DFT results

C20H10N2 in P-1, at 6 GPa by HSE06+D3(BJ) => V/N 8.0 Å³ per atom [measured: C20H10N2 (P-1) at ambient pressure: volume = 10.24 Å³/atom (100 K, diffraction)]
ZnSiO3 in R32, ε_biax = -1.5% in the (0001) plane by GGA-PBEsol => V/N 8.7 Å³ per atom [measured: unstrained ZnSiO3 (C2/c): volume = 11.05 Å³/atom (diffraction)]
CsCa2BiO5 in Immm by r2SCAN meta-GGA => V/N 16.1 Å³ per atom
C24H12B2N4S4 in P-1, at a pressure of 1.5 GPa by HSE06+D3(BJ) => V/N 11.1 Å³ per atom [measured: C24H12B2N4S4 (P-1) at ambient pressure: volume = 12.65 Å³/atom (173 K, diffraction)]
Fe5Co4Pt in P4/mmm by GGA-PBEsol => V/N 11.5 Å³ per atom
ZrCoSi in Pnma, +2.4% biaxial strain in the (010) plane by GGA-PBEsol => V/N 14.7 Å³ per atom
Cs2USe4 in I4/mmm by r2SCANh => V/N 37.7 Å³ per atom
LaYIr2Zn in Pmmn by GGA-PBEsol => V/N 20.4 Å³ per atom
SeO2 in Pmc21, -2% biaxial strain in the (010) plane by DFT-LDA => V/N 12.8 Å³ per atom [measured: unstrained SeO2 (P42/mbc): volume = 14.58 Å³/atom (139 K, diffraction)]
La2Co2NiPt in Pmma, Pmma ordered phase, 100% dissimilar pairs by PET-OMat-S (machine-learned potential) => V/N 20.1 Å³ per atom
SiBr4 in C2/c, at a pressure of 8 GPa by HSE06+D3 => V/N 24.1 Å³ per atom [measured: SiBr4 (P21/c) at ambient pressure: volume = 33.91 Å³/atom (147 K, diffraction)]
Fe2Co2Pt4Ni5 in Cm by r2SCAN meta-GGA => V/N 12.5 Å³ per atom
PbSnSeTe in Amm2 by rVV10 => V/N 31.6 Å³ per atom
MgGaF5 in P-1 by PET-MAD-S 1.6 (machine-learned potential) => V/N 12.2 Å³ per atom
ZrTaSi in I4/mmm by GAM => V/N 17.5 Å³ per atom
CsBrF2 in R-3m by r2SCAN meta-GGA => V/N 31.0 Å³ per atom